- MgGeO3 in P21/m, at 3 GPa: OFR2 theoretical smallest direct gap 3.527 eV [measured: MgGeO3 (Pbca) at ambient pressure: optical gap = 5.68 eV (polycrystal, 295 K, diffuse reflectance)]